Calculated properties

We ran HSE12s on NbW2Si6 [C222, #21] and found that its cell volume per atom is 14 Å^3/atom.

We ran TM on WCr2 [Fmmm] and found that its cell volume per atom is 13 Å^3/atom.

When AgBi3Se6 [P-1, #2] is calculated with hybrid DFT (HSE06), the cell volume per atom is 28 Å^3/atom.

We ran OFR2 on Ir2CuAl [Fm-3m, #225] and found that its cell volume per atom is 13 Å^3/atom.

We ran DFT (r2SCAN) on Sn5Ge4Si [Imm2] (at 4 GPa) and found that its cell volume per atom is 27 Å^3/atom.

When InGa2AlSb4 [I-4, #82] (under uniaxial strain of +3% in the [110] direction) is calculated with DFT (r2SCAN), the cell volume per atom is 31 Å^3/atom.

We ran DFT (PBEsol) on MgYAu2Zn2 [P-3m1, #164] and found that its cell volume per atom is 18 Å^3/atom.

We ran PET-OMat-S+D3(BJ) (machine-learned potential) on indium orthovanadate [F-43m, #216] and found that its cell volume per atom is 27 Å^3/atom. Measurements on InVO4 (Cmcm) find a volume of 13.53 Å³/atom (diffraction).

We ran r2SCAN+SOC on Y4Rh4Pb3Si [I4mm, #107] and found that its cell volume per atom is 22 Å^3/atom.

When CaInCl3 [Cmcm, #63] is calculated with DFT (r2SCAN), the cell volume per atom is 29 Å^3/atom.

When rock-salt titanium(III) nitride [Fm-3m, #225] (under biaxial strain of +1.5% in the (001) plane) is calculated with DFT (r2SCAN), the cell volume per atom is 10 Å^3/atom. Experimentally, unstrained TiN (Fm-3m) has a volume of 9.51 Å³/atom (diffraction).

We ran hybrid DFT (HSE06) on HfTiZr6 [Cmmm] and found that its cell volume per atom is 22 Å^3/atom.

When CdHg3Te4 [I-42m, #121] (at a pressure of 1 GPa) is calculated with DFT (r2SCAN), the cell volume per atom is 35 Å^3/atom.

When BaTiAs2O8 [C2/m, #12] is calculated with r2SCAN+D3(BJ)-ATM, the cell volume per atom is 15 Å^3/atom.

We ran DFT (r2SCAN) on ZrRuSi [Pnma, #62] and found that its cell volume per atom is 16 Å^3/atom. When ZrRuSi (P-62m) is measured, the volume is 15.78 Å³/atom (diffraction).

When CsRbLa2O4 [P-6m2, #187] (under biaxial strain of +1.5% in the (0001) plane) is calculated with r2SCAN+D3(BJ), the cell volume per atom is 21 Å^3/atom.

We ran vdW-DF-cx on Ba3Pd3Zn3GaSi2 [Cm, #8] and found that its cell volume per atom is 23 Å^3/atom.

We ran DFT (PBEsol) on Ga2B3P5 [Imm2] and found that its cell volume per atom is 15 Å^3/atom.

We ran DFT (r2SCAN) on Co3MoN4 [Pmn2_1, #31] and found that its cell volume per atom is 10 Å^3/atom.

We ran hybrid DFT (HSE06) on HfMn2Cu2Zn [Imm2, #44] and found that its cell volume per atom is 13 Å^3/atom.

We ran DFT (PBEsol) on Mg2PN3 [Cmc2_1, #36] (under uniaxial strain of -1% in the [001] direction) and found that its cell volume per atom is 11 Å^3/atom. Measurements on unstrained Mg2PN3 (Cmc21) find a volume of 10.87 Å³/atom (diffraction).

We ran r2SCAN+rVV10+SOC on PbSnSTe [P2_1/m, #11] and found that its cell volume per atom is 29 Å^3/atom.

We ran hybrid DFT (HSE06) on SrSn5 [P6/mmm, #191] and found that its cell volume per atom is 29 Å^3/atom.

When FrMgI3 [P63/mmc] is calculated with optB88-vdW, the cell volume per atom is 41 Å^3/atom.

We ran DFT (r2SCAN) on MgIn8 [I4/mmm, #139] and found that its cell volume per atom is 26 Å^3/atom.

We ran GAM on KNbCl6 [R-3] (at 8 GPa) and found that its cell volume per atom is 22 Å^3/atom.

We ran DFT (PBEsol) on Cd3Zn3S5Te [P3m1] and found that its cell volume per atom is 23 Å^3/atom.

We ran r2SCAN+SOC on SnGe4C7 [P3m1, #156] and found that its cell volume per atom is 12 Å^3/atom.

When WAu3 [Pmmm, #47] is calculated with DFT (PBEsol), the cell volume per atom is 17 Å^3/atom.

We ran vdW-DF2 on La4Se3SF4 [Fmm2] and found that its cell volume per atom is 23 Å^3/atom.

We ran DFT (r2SCAN) on ScHfP2 [R-3m, #166] and found that its cell volume per atom is 18 Å^3/atom.

When Pt2CuSi [P4/mmm, #123] is calculated with MACE-MPA-0 (machine-learned potential), the cell volume per atom is 14 Å^3/atom.